DFT results

With r2SCAN, we obtain for CsK₂BN₂ [I4/mmm, no. 139] a heat of formation of -0.56 eV/atom.
Calculations on Ti₅AlGe₂ [Cmcm, no. 63] with r2SCAN yield a heat of formation of -0.61 eV/atom.
With r²SCAN+rVV10, we obtain for ScPo [P63/mmc] a heat of formation of -0.98 eV/atom.
Calculations on LaPtH [Cmcm, no. 63] with r²SCAN+rVV10 yield a heat of formation of -0.93 eV/atom.
With PBE, we obtain for SrLaGa [Cmcm, no. 63] a heat of formation of -0.35 eV/atom.
With r²SCAN+rVV10, we obtain for CsCdScTe₃ [Cmcm, no. 63] a heat of formation of -1.17 eV/atom.
Calculations on ordered In₀.₅Al₀.₅O [I-42d, no. 122] with HSE06 yield a heat of formation of -2.06 eV/atom.
With r2SCAN, we obtain for RbKGe₂O₃ [R-3m, no. 166] a heat of formation of -1.58 eV/atom.
Calculations on Li4BrCl3 [P-43m] with r2SCAN yield a heat of formation of -1.98 eV/atom.
Calculations on HgCo₂S₂ [I4/mmm, no. 139] (treated as non-magnetic) with PBE yield a heat of formation of -0.32 eV/atom.
Calculations on ordered In₀.₂₅Al₀.₇₅N [Pm, no. 6] with r2SCAN yield a heat of formation of -1.18 eV/atom.
Calculations on ZrGa₂ [Cmcm, no. 63] with r2SCAN yield a heat of formation of -0.59 eV/atom.
Calculations on Cs3Er2Cl9 [R-3c] with r²SCAN+rVV10 yield a heat of formation of -2.63 eV/atom.
With r²SCAN+rVV10, we obtain for Tl₂O₂(CO₃) [Cmcm, no. 63] a heat of formation of -1.02 eV/atom.
Calculations on Sr₅Ni₃Al₂O₁₄ [C2, no. 5] with r2SCAN yield a heat of formation of -2.39 eV/atom.
Calculations on RbCuSe [P6₃/mmc, no. 194] with r2SCAN yield a heat of formation of -0.78 eV/atom.
With r2SCAN, we obtain for WN₂ [P-6m2, no. 187] a heat of formation of -0.36 eV/atom.
Calculations on KRh₂Sb₂ [I4/mmm, no. 139] with r²SCAN+rVV10 yield a heat of formation of -0.53 eV/atom.
With r2SCAN, we obtain for La₂Sb [I4/mmm, no. 139] a heat of formation of -1.08 eV/atom. As measured, it has a formation enthalpy of -293.8 kJ/mol, or -1.015 eV/atom (300 K, direct-reaction isoperibol calorimetry).
Calculations on Gd₂Ir₆C [Fm-3m, no. 225] with r2SCAN yield a heat of formation of -0.45 eV/atom.
Calculations on KSr₅TaO₈ [Immm, no. 71] with r2SCAN yield a heat of formation of -2.96 eV/atom.
Calculations on double perovskite Cs₂NaScBr₆ with r2SCAN yield a heat of formation of -2.03 eV/atom.
Calculations on KMgVO₄ [Pnma, no. 62] with r2SCAN yield a heat of formation of -2.62 eV/atom.
With r²SCAN+rVV10, we obtain for CsNaTe [P4/nmm] a heat of formation of -1.24 eV/atom.
With r2SCAN, we obtain for Mg4Cu3Sb4 [P-43m] a heat of formation of -0.34 eV/atom.
With r2SCAN, we obtain for CaMgS₂ [R-3m, no. 166] a heat of formation of -2.04 eV/atom.
Calculations on Ba₂ZnGe₂O₇ [P-42₁m, no. 113] with r2SCAN yield a heat of formation of -2.38 eV/atom.
Calculations on Rb₂LiPS₄ [P4₂/nnm, no. 134] with r²SCAN+rVV10 yield a heat of formation of -1.07 eV/atom.
With r²SCAN+rVV10, we obtain for Zr2ReRh [Fm-3m] a heat of formation of -0.60 eV/atom.
Calculations on AuTh₂N₂ [I4/mmm, no. 139] with r2SCAN yield a heat of formation of -1.59 eV/atom.
Calculations on Pb₂OSe [Pnma, no. 62] with r2SCAN yield a heat of formation of -0.95 eV/atom.
Calculations on calcium ferrite-type NaScTiO₄ with r²SCAN+rVV10 yield a heat of formation of -3.28 eV/atom.